Calculated properties

Calculations on monoclinic Ba₃FeOsO₇ (Cm, monoclinic) with r2SCAN+U yield a mass per unit volume of 6.04 g/cm^3 and an energy relative to competing phases of 78 meV per atom.

Calculations on tetragonal CoCl₂ (I4₁/amd, tetragonal) with HSE06 yield a computed smallest direct gap of 3.94 eV. Measurements on CoCl2 (R-3m) find an optical gap of 3.35 eV (single crystal, charge-transfer absorption edge).

Calculations on rhombohedral CeIr₃ (R3̄m, rhombohedral) with PBE yield a volume per atom of 18.1 Å³/atom. In experiments on it, the volume is 17.65 Å³/atom (diffraction).

With r2SCAN+U, we obtain for tetragonal Pr₄Ni₃O₁₀ (I4/mmm, tetragonal) a volume per atom of 11.9 Å³/atom.

With r2SCAN+U+rVV10, we obtain for orthorhombic NiInCl₃ (Pnma, orthorhombic) a heat of formation of -0.99 eV atom⁻¹.

Calculations on tetragonal PmAu₄Zn₂ (I4/mmm, tetragonal) with r2SCAN yield a mass per unit volume of 13.67 g/cm^3, an energy relative to competing phases of -42 meV per atom and a D(E_F) of 0.44 per eV per atom.

Calculations on TiMoC2 (R-3m) with PBE yield a net spin moment of 0.00 μB/atom.

Calculations on cubic NaEuTa₂O₆ (Fm3̄m, cubic) with r2SCAN (remark: the magnetic order is undecided) yield a net spin moment of 0.69 μB/atom.